Computed values

AgCuO2 (R-3m, #166) by DFT-r2SCAN => net magnetic moment μ 0.0 μB per atom
CaRhO3 (Pnma, #62) by a learned potential, on slabs that it relaxed and DFT didn't => average surface energy of the equilibrium crystal shape from slabs relaxed with a machine-learned potential rather than DFT 1.55 J m⁻², surface area share of the dominant form in the equilibrium morphology (slabs relaxed by ML potential, not DFT) 23 %, equilibrium morphology flatness from MLFF-optimised slabs without DFT re-optimisation 1.12, Wulff shape elongation (MLIP-relaxed slabs, no DFT relaxation) 1.16, Wulff particle sphericity Ψ (surface slabs relaxed by a machine-learning force field, not DFT) 0.95
Ag3Po2 (P-421m) by DFT-r2SCAN => B0 36 GPa
Fe5Pd7 (C2/m, #12) by DFT-r2SCAN => V/N 14 Å³ per atom
AlIr2O6 (P42/mnm, #136), (210) surface plane by DFT-r2SCAN => surface energy γ 2.1 J m⁻²
Mg11Ti3O14 (R3) by DFT-r2SCAN => calculated E_gap 0.7 eV
Bi2MoO6 (Pca21) by DFT-r2SCAN => rigidity modulus 46 GPa, modulus of elasticity in tension 103 GPa
copper indium disulfide (Pna21, #33) by DFT-HSE06 => net magnetic moment μ 0.0 μB per atom
La12ScPd11AgSn11 (Amm2, #38) by DFT-r2SCAN => heat of formation -0.9 eV/atom
CsRbIn2Te4 (I-4) by HSE06+D3 => calculated Eg (direct) 1.84 eV, calculated Eg (with SOC) 1.71 eV, crystallographic density Dx 5.07 g/cm^3, energy relative to competing phases 88 meV atom⁻¹
ZnNi9O10 (P-1, #2) by a search for hops corrected in HSE06 (with a learned potential, which alone relaxed some or all structures) (remark: here with no correction for the supercell's size) => activation energy for oxygen migration by the vacancy mechanism along the most favourable path, calculated with HSE06 2.27 eV
Ti2V5W5Cd6 (Pmm2) by DFT-r2SCAN => V/N 17 Å³ per atom
W18O53 (P-1, #2) by DFT-HSE06 => calculated E_gap 0.0 eV
ZnBeSi2N4 (Pc, #7) by DD-r²SCANH with spin-orbit coupling => calculated E_gap 6.7 eV
KSc3As2Te2 (R-3m) by DFT-r2SCAN => V/N 26 Å³ per atom
Al8P6Te3 (P3m1, #156) by DFT-r2SCAN => net magnetic moment μ 0.0 μB per atom
NaTi2(AsO4)3 (R-3c), neutral O vacancy by DFT-r2SCAN => change in net magnetic moment per vacancy 0.00 μB
CaBeI4 (P21/c, #14) by r²SCAN+rVV10 => rigidity modulus 8 GPa, modulus of elasticity in tension 20 GPa
NaSr6O6(O2) (Cm, #8) by DFT-r2SCAN (remark: with most of the surface rearranged) => surface area fraction of the dominant form on the equilibrium crystal shape 51 %, elongation of the equilibrium morphology 1
NiTlBi2 (Pnma, #62), (001) surface plane, slab: large by DFT-r2SCAN => E_ads(H) from r2SCAN 0.39 eV
Li2Ag8Be5Ge4SiS20 (C2, #5) by DFT-HSE06 => V/N 19 Å³ per atom
GdHg16Be3PSe19 (P1, #1), (1-20) surface plane by DFT-r2SCAN => surface energy γ 0.3 J m⁻²
wolframite nickel tungsten oxide by r²SCAN+U => net magnetic moment μ 0.0 μB per atom
CsCl-type TiRu, (310) surface plane by DFT-r2SCAN => WF 3.7 eV
RbIr4GaAl2Si (P4/nmm, #129) by DFT-r2SCAN => B0 30 GPa
Bi3SnTa3WO16 (P-1, #2), (100) surface plane, slab: large by learned potential, on a structure that it relaxed and DFT didn't => MLIP adsorption energy of OH at the MLIP-relaxed geometry, without DFT relaxation 1.57 eV
Zr12As13 (P2/m, #10) by DFT-r2SCAN => heat of formation -1.2 eV/atom
cobaltous sulfide (F-43m, #216) by r²SCAN+rVV10 => rigidity modulus 36 GPa, modulus of elasticity in tension 93 GPa
WMoSe2S2 (P-6m2) by DFT-HSE06 => calculated Eg (direct) 1.47 eV, calculated Eg (with SOC) 1.22 eV; vs experiment: WMoSe2S2 (alloy, P63/mmc): optical gap = 1.74 eV (nanostructure, UV-Vis absorbance)
ScCu3As2 (P-3m1) by DFT-r2SCAN => crystallographic density Dx 7.04 g/cm^3, energy relative to competing phases 73 meV atom⁻¹, cohesive energy per atom 4.04 eV/atom, DOS at the Fermi level 0.07 per eV per atom
Hf5Hg3N3 (P63mc, #186) by DFT-r2SCAN => heat of formation -1.1 eV/atom
CaNi2O4 (Cmcm, #63) by DFT-r2SCAN => B0 183 GPa